Calculated properties

| formula | symmetry | case | experiment | functional | average volume per atom [A^3/atom] |
|---|---|---|---|---|---|
| VNb5N6 | R32 | - | - | GGA-PBEsol | 10.3 |
| cubic Ca4Al6O13 | I-43m, no. 217 | - | volume = 15.12 Å³/atom (diffraction) | rigid-ion Morse (force field) | 14.6 |
| RuPt2 | I4/mmm | - | - | PET-MAD-S 1.6 (machine-learned potential) | 14.6 |
| CsCl-type NiIn | - | - | - | GAM | 16.0 |
| cubic ordered Ba0.25Sr0.75O | Pm-3m, no. 221 | at 2 GPa | - | GGA-PBEsol | 17.6 |
| tetragonal Cs2AlH5 | P4/mmm, no. 123 | - | - | r²SCAN | 19.9 |
| rhombohedral Ta2CoAl3 | R-3m, no. 166 | -0.5% uniaxial strain along [11-20] | - | TM | 14.4 |
| rhombohedral Si5CGe4 | R3m, no. 160 | - | - | SevenNet-l3i5 (machine-learned potential) | 19.5 |
| rhombohedral Sr3Y4O9 | R3, no. 146 | - | - | GGA-PBEsol | 15.8 |
| orthorhombic InAl6P7 | Imm2, no. 44 | - | - | r²SCAN | 21.2 |
| tetragonal Hf2TiRh | P4/mmm, no. 123 | - | - | GGA-PBEsol | 17.8 |
| rhombohedral KNaPbHgCl6 | R3, no. 146 | - | - | r²SCAN | 29.1 |
| trigonal SrZn2P2 | P-3m1, no. 164 | at 3 GPa | - | GGA-PBEsol | 19.2 |
| orthorhombic ordered AlAs0.25Sb0.75 | Pmm2, no. 25 | - | - | PET-OMat-S (machine-learned potential) | 28.4 |
| triclinic TlTeS | P1, no. 1 | - | - | r²SCAN | 31.9 |
| monoclinic Pb3Si4Ge | Pm, no. 6 | - | - | r²SCAN | 27.3 |
| CdI2-type HfSe2 | - | at 1 GPa | - | r²SCAN+D3(BJ) | 24.3 |
| MgHgZn2Te4 | P3m1 | - | - | r²SCAN | 31.5 |
| hexagonal ScIr2Al3 | P6/mmm, no. 191 | - | - | GGA-PBEsol | 16.1 |
| A15 V3Pt | Pm-3n | +1.5% uniaxial strain along [110] | unstrained V3Pt (Pm-3n): volume = 13.95 Å³/atom (diffraction) | HSE | 13.6 |
| trigonal HfPbS3Te | P3m1, no. 156 | - | - | rVV10 | 26.8 |
| tetragonal ScInBiO2 | I4mm, no. 107 | +1.2% biaxial strain in the (001) plane | - | MACE-MPA-0 (machine-learned potential) | 18.9 |
| tetragonal Ba2ZrTiN4 | P4mm, no. 99 | +2.4% biaxial strain in the (001) plane | - | DFT-LDA | 16.6 |
| orthorhombic MgTa2O6 | Imm2, no. 44 | - | MgTa2O6 (P42/mnm): volume = 11.38 Å³/atom (diffraction) | r²SCAN | 12.1 |